DFT results

Task: estimate the PBE+D3 result for In3GaS4 (Pm) (remark: doubtful: it includes the strain energy of another functional's geometry).
Answer: E_f -0.61 eV atom⁻¹

Task: estimate the PBE+D3(BJ) result for TiZrHf2S8 (P2/m).
Answer: E_f -1.61 eV atom⁻¹

Q: What does rSCAN give for wurtzite aluminum arsenide?
A: The E_f is -0.64 eV atom⁻¹.
When AlAs (F-43m) is measured, the formation enthalpy is -27.8 kcal/mol, or -0.603 eV/atom (298 K).

Q: What does PBE+D3(BJ) give for ZrHf3S8 (P-3m1)?
A: The E_f is -1.69 eV atom⁻¹.

Q: What does PET-OMAD-S (machine-learned potential) give for a sheet of ZrTe2 (P-3m1) (1 layer) (remark: doubtful: it includes the strain energy of another functional's geometry)?
A: The E_f is -0.86 eV atom⁻¹.

Q: What does PET-OMAD-S (machine-learned potential) give for InGa3PBi3 (R3m)?
A: The E_f is 0.02 eV atom⁻¹.

Task: estimate the DFT-LDA result for AlAgSSe (Cc) (remark: doubtful: it includes the strain energy of another functional's geometry).
Answer: E_f -0.70 eV atom⁻¹

Q: What does revPBE give for SnSi5 (P2/m) (remark: doubtful: it includes the strain energy of another functional's geometry)?
A: The E_f is 0.10 eV atom⁻¹.

Q: What does GGA-PBEsol give for CsPbCl3 (cesium lead chloride) (Pnma)?
A: The E_f is -1.57 eV atom⁻¹.

Q: What does GGA-PBEsol give for α-quartz SiO2 (P3121) (remark: doubtful: it includes the strain energy of another functional's geometry)?
A: The E_f is -2.86 eV atom⁻¹.
Experimentally, it has a formation enthalpy of -910.9 kJ/mol (298 K, Kubaschewski thermochemical tables).

Task: estimate the DFT-LDA result for a sheet of YMoSe3 (P3m1) (1 layer).
Answer: E_f -0.70 eV atom⁻¹

Task: estimate the WC result for Cu4NaO4 (P-3m1) (remark: doubtful: it includes the strain energy of another functional's geometry).
Answer: E_f -0.50 eV atom⁻¹

Task: estimate the DFT-LDA result for InBiSb2Te6 (Cm) (remark: doubtful: it includes the strain energy of another functional's geometry).
Answer: E_f -0.17 eV atom⁻¹

Task: estimate the r²SCAN+D3(BJ) result for a sheet of beta-GaSe (P63/mmc) (1 layer) (remark: doubtful: it includes the strain energy of another functional's geometry).
Answer: E_f -0.64 eV atom⁻¹

Q: What does DFT-LDA give for Ga2InN3 (P6_3/mcm) (remark: doubtful: it includes the strain energy of another functional's geometry)?
A: The E_f is 0.01 eV atom⁻¹.

Q: What does GGA-PBE give for ScAlO3 (C2/m)?
A: The E_f is -3.25 eV atom⁻¹.

Q: What does GGA-PBEsol give for Sr2CuO3 (distrontium cuprate) (Immm)?
A: The E_f is -2.30 eV atom⁻¹.

Task: estimate the SevenNet-l3i5 (machine-learned potential) result for Ti3Zr2HfH6 (Pm).
Answer: E_f -0.41 eV atom⁻¹

Q: What does optB88-vdW give for a 2D sheet of Ge2SeTe (Pmc2_1) (1-layer) (remark: doubtful: it includes the strain energy of another functional's geometry)?
A: The E_f is -0.03 eV atom⁻¹.

Q: What does PET-MAD-S 1.6 (machine-learned potential) give for WGeSi (C2/m)?
A: The E_f is -0.07 eV atom⁻¹.

Task: estimate the r²SCAN result for FeCoNi (I4mm) (remark: doubtful: it includes the strain energy of another functional's geometry).
Answer: E_f -0.03 eV atom⁻¹

Q: What does GGA-PBE give for GaBSbP (I2_12_12_1)?
A: The E_f is 0.07 eV atom⁻¹.

Task: estimate the MACE-MPA-0+D3(BJ) (machine-learned potential) result for Ge3Si3N8 (Cc).
Answer: E_f -0.74 eV atom⁻¹

Task: estimate the GGA-PBEsol result for Sn2CdO3 (Cm) (remark: doubtful: it includes the strain energy of another functional's geometry).
Answer: E_f -1.22 eV atom⁻¹